Calculations on monoclinic LuGa2AlO6 (Cm) with MACE-MPA-0+D3(BJ) (machine-learned potential) (remark: without LO-TO splitting) yield a highest phonon wavenumber at q = 0 (without LO–TO splitting) of 806 1/cm. Calculations on BC8 silicon with WC yield an average volume per atom of 18 Å3/atom. Experimentally, it has a volume of 18.26 Å³/atom (diffraction). With HSE06@PBE, we obtain for trigonal lanthanum oxide (P-3m1) (+2.4% biaxial strain in the (10-10) plane) a theoretical smallest valence-to-conduction band gap at the same k-point of 5.786 eV. Experiment gives La2O3 (C-form, Ia-3) an optical gap of 5.6 eV (film, onset of strong absorption, UV absorption edge). With GGA-PBE, we obtain for orthorhombic InGa3N3Sb (Pmm2) (+1.6% uniaxial strain along [100], other dimensions held) an average distance from each atom to its closest neighbor of 2.145 angstrom, a shortest bond length from Sb to its first coordination sphere of 2.743 angstrom and a distance from antimony to the furthest atom in its first coordination sphere of 3.315 angstrom.